Computed values

Within optB86b-vdW, TiNbS4 (space group C2/m) is found to have an energy of formation of -1.25 eV per atom.

Rb2Zn3O4 (space group C2/c) was studied in DFT (r2SCAN), where its energy of formation equals -1.56 eV per atom.

Within DFT (r2SCAN), Ho2Sn2O7 (space group Fd-3m) is found to have an energy of formation of -2.87 eV per atom.

Within DFT (PBEsol), 211 MAX phase Ta2AlC is found to have an energy of formation of -0.58 eV per atom.

Within DFT (r2SCAN), Sc2ZrN3 (space group Immm) is found to have an energy of formation of -2.15 eV per atom.

Within r2SCAN+rVV10, La2Ni2I (space group P63/mmc) is found to have an energy of formation of -0.76 eV per atom.

silver indium molybdate (AgInMo2O8) (space group C2) was studied in hybrid DFT (HSE06), where its energy of formation equals -1.59 eV per atom.

Within DFT (r2SCAN), ZrCoZn (space group Cmcm) is found to have an energy of formation of -0.30 eV per atom.

Within DFT (r2SCAN), Ag2MgGeO4 (space group I-4) is found to have an energy of formation of -1.48 eV per atom.

Y7Sn3C2 (space group I4/mmm) was studied in r2SCAN+rVV10, where its energy of formation equals -0.84 eV per atom.

HfGeTe4 (space group Cmc21) was studied in rev-vdW-DF2, where its energy of formation equals -0.45 eV per atom.

Sr5NiNb36O96 (space group Pm) was studied in DFT (r2SCAN), where its energy of formation equals -2.93 eV per atom.

Ag8Zn4MnSc3F28 (space group Pm) was studied in r2SCANh, where its energy of formation equals -2.61 eV per atom.

Within r2SCAN+rVV10, ScPd8 (space group I4/mmm) is found to have an energy of formation of -0.42 eV per atom.

Within r2SCAN+rVV10, Ba3La3Cu6O14 (space group Fmm2) is found to have an energy of formation of -2.19 eV per atom.

Ca7VMo8O32 (space group P1) was studied in r2SCANh, where its energy of formation equals -2.66 eV per atom.

Within DFT (PBEsol), YbAu3 (space group Pmmn) is found to have an energy of formation of -0.61 eV per atom.

Ni13ZnGe8 (space group P3121) was studied in DFT (r2SCAN), where its energy of formation equals -0.26 eV per atom.

Within DFT (r2SCAN), V2RuGe (space group Ama2) is found to have an energy of formation of -0.44 eV per atom.

Within DFT (r2SCAN), LaSbO4 (space group Cmc21) (no spin) is found to have an energy of formation of -2.57 eV per atom.

Within hybrid DFT (HSE06), AgAl3As2Te2 (space group P-4m2) is found to have an energy of formation of -0.53 eV per atom.

Within DFT (r2SCAN), ThNi2Si2 (space group P4/nmm) is found to have an energy of formation of -0.87 eV per atom.

Within DFT (PBEsol), Ti4BeN2 (space group Cmcm) is found to have an energy of formation of -1.27 eV per atom.

Ba8Sr8PbTi15O48 (space group Imm2) was studied in r2SCANh, where its energy of formation equals -3.34 eV per atom.

Within r2SCAN+rVV10, NaZn2GaSe4 (space group I-4) is found to have an energy of formation of -0.84 eV per atom.

Within r2SCAN+U, Cd2NiTeO6 (space group P21/c) is found to have an energy of formation of -1.35 eV per atom.

Y2Co2Al (space group Immm) was studied in r2SCAN+rVV10, where its energy of formation equals -0.26 eV per atom.

Within DFT (r2SCAN), AgPd5Te8 (space group F-43m) is found to have an energy of formation of -0.28 eV per atom.

Ruddlesden–Popper Sr3Sn2O7 (space group Cmc21) was studied in DFT (r2SCAN), where its energy of formation equals -2.58 eV per atom.

Within r2SCAN+rVV10, Mg2Cd3Se5 (space group I-4m2) is found to have an energy of formation of -1.02 eV per atom.

Experimentally, YIr2 (Fd-3m) has a formation enthalpy of -178.2 kJ/mol (powder, direct synthesis calorimetry at 1473 K). Within DFT (r2SCAN), C15 YIr2 (space group Fd-3m) is found to have an energy of formation of -0.87 eV per atom.

Ti3Si (space group Cmcm) was studied in DFT (r2SCAN), where its energy of formation equals -0.48 eV per atom.